* alpha-AlLiO$_2$, pressure: 6 GPa: PBE+D3 V/N 7.8 Å³ per atom; vs experiment: AlLiO2 (P41212) at ambient pressure: volume = 10.43 Å³/atom (345 K, diffraction)
* GeSiO4 (C2221), -1% uniaxial strain along [001]: PBEsol distance from germanium to the furthest atom in its first coordination sphere 1.761 Å, average transverse strain 0.088 %
* SnSi$_4$C$_5$ (I-4m2), -1.5% equibiaxial strain in (001): PBE a-axis lattice constant 3.140 Å, lattice parameter c 22.94 Å, crystallographic density D$_x$ 4.275 g/cm3, mean nearest-neighbour distance 1.921 Å, distance from carbon to the closest atom in its first coordination shell 1.885 Å, distance from carbon to the furthest atom in its first coordination sphere 2.126 Å
* AlSbO4 (P3121): PBEsol (remark: doubtful: it includes the strain energy of another functional's geometry) formation enthalpy -1.93 eV atom⁻¹
* RuSc$_3$C$_4$ (Immm): PBE theoretical band gap 0.00 eV
* LaB2 (I4/mmm): PBEsol min. optical phonon freq. at Γ (imag. as negative) 159.6 1/cm
* HfZrSr$_2$O$_6$ (Amm2), pressure: 6 GPa: r2SCAN effective mass of electrons 0.52 mₑ
* Sn$_8$CoRu (I-4c2): PBEsol V/N 22.4 Å³ per atom
* Mn$_2$BaO$_3$ (Cmmm): PBEsol theoretical band gap 0.00 eV
* dhcp Pd (P63/mmc), +3% biaxial strain in the (0001) plane: PBE V/N 15.8 Å³ per atom; vs experiment: unstrained Pd (Fm-3m): volume = 14.71 Å³/atom (diffraction)
* PbSe, 2D sheet: PBE (remark: without LO-TO splitting) maximum zone-center phonon frequency (no LO-TO splitting) 187 1/cm
* rutile RuO$_2$: vdW-DF2 DOS within ~0.2 eV of E$_F$ 0.584 states/eV per atom
* Zn$_5$Ni$_4$Pt (C2/m), [100] axis strained uniaxially by -1.5%: PBE V/N 12.7 Å³ per atom
* Ti$_3$ZrO$_8$ (P-4m2): PET-OMat-S (machine-learned potential) V/N 12.4 Å³ per atom
* Cd$_4$Pd$_3$ (C2/m): PBE V/N 21.1 Å³ per atom
* TaZrC$_2$ (Pmm2), -1.5% equibiaxial strain in (001): PBEsol (remark: doubtful) E(ε) − E(0) 10.57 meV/atom